DFT results

compound; space group; case; theory; remark; result; measured
TaNbRuCu; P2/m; -; MACE-MPA-0 (machine-learned potential); -; formation energy -0.1 eV per atom; -
CoPt3; Pm-3m; -3% biaxial strain in the (001) plane; r2SCAN+rVV10; -; "density of states within about 0.2 eV of the Fermi level 0.803 states/eV per atom; mean Fermi velocity 4.180 10⁵ m/s; spin polarisation near the Fermi level -11.17 %; largest spin moment on one atom 2.234 μB"; unstrained CoPt3 (Pm-3m): ordered moment 1.64 μB (for Co, polarized neutron diffraction)
La4S2TeSeH4; C2/m; +1.5% biaxial strain in the (010) plane, other dimensions held; DFT-PBEsol; -; "lowest optical phonon at the zone centre (negative if imaginary) 79.12 cm⁻¹; mean electronic relative permittivity 8.424; long-wavelength refractive index (mean over directions) 2.902"; -
RhKSe2; R3m; -; BLYP; -; volume 25 Å³ per atom; -
GaCuTi4; I422; -; DFT-r2SCAN; -; resistivity times mean free path, ρλ (along c) 10.59 10⁻¹⁶ Ω m²; -
cubic perovskite NbBaO3; -; -; rMS-RPBEl; -; density of states within about 0.2 eV of the Fermi level 0.253 states/eV per atom; -
Zn3BeTe4; I-42m; +1% biaxial strain in the (001) plane; DFT-PBEsol; -; static dielectric constant 11; -
BiCuO2; C2/m; -; DFT-PBEsol; -; "transverse speed of sound in a polycrystal 1.513 km/s; elastic Debye temperature 198.2 K"; -
Cu4LaSrSi4; Cmmm; -; PET-OMAD-S (machine-learned potential); -; "shear modulus (Hill average) 62.80 GPa; Young's modulus (Hill average) 154.8 GPa; highest zone-centre vibration of the computed cell 359.7 cm⁻¹; energy of mixing from SrCu2Si2 and LaCu2Si2 in the I4/mmm structure -3.428 meV/atom; Poisson's ratio (Hill average) 0.233; longitudinal speed of sound in a polycrystal 5.519 km/s"; -
ZnIr2Zr; P4/mmm; -1.5% biaxial strain in the (110) plane; DFT-r2SCAN; -; strain normal to the (110) plane 1.260 %; -
CuPtCaSr; F-43m; -; BLYP; -; "density of states within about 0.2 eV of the Fermi level 0.542 states/eV per atom; mean Fermi velocity 5.851 10⁵ m/s"; -
copper aluminum sulfide (CuAlS2); P-4m2; -; DFT-PBEsol; -; volume 18 Å³ per atom; CuAlS2 (I-42d): volume 18.38 Å³/atom (diffraction)
Ga2Sr3O6; I4/mmm; -; DFT-PBEsol; -; bulk modulus 122 GPa; -
La3NOS2; C2/m; -; DFT (LDA); -; computed smallest direct gap 1.849 eV; -
Pb3MgSe4; R-3m; -; optB88-vdW; -; computed smallest direct gap 0.448 eV; -
Mg2PbHgTe4; P3m1; -; TASK; -; mean electron effective mass 0.19 electron masses; -
TlKRb2Br4; P2/m; -; DFT-PBEsol; -; computed smallest direct gap 3.631 eV; -
Pb2Tl2S3; C2/m; -; r2SCAN+rVV10; -; volume 28 Å³ per atom; -
half-Heusler AlLiSi; -; -; DFT (LDA); -; "shear modulus (Hill average) 56.71 GPa; Young's modulus (Hill average) 133.4 GPa; elastic constant C11 134.3 GPa; elastic constant C12 35.66 GPa; elastic constant C44 62.26 GPa; Poisson's ratio (Hill average) 0.176"; -
SrCu2Ga; C2/m; -; PET-OMAD-S (machine-learned potential); -; lowest optical phonon at the zone centre (negative if imaginary) 59.29 cm⁻¹; -
SnPtYLi; F-43m; -; DFT (LDA); -; formation energy -1.0 eV per atom; -
Zn5Cd2Te7; R3m; -; DFT-HSE06; -; computed smallest direct gap 1.789 eV; -
Pb2CdSn2S5; R-3m; -1.5% biaxial strain in the (0001) plane; PET-MAD-S 1.6 (machine-learned potential); without LO-TO splitting; highest zone-center phonon frequency 259 cm⁻¹; -
Rh10ScZr; C2/m; -2.25% uniaxial strain along [100], other dimensions held; DFT-r2SCAN; -; "density of states within about 0.4 eV of the Fermi level 1.043 states/eV per atom; energy relative to the unstrained cell 8.172 meV/atom; uniaxial stress, positive in tension -8.287 GPa"; -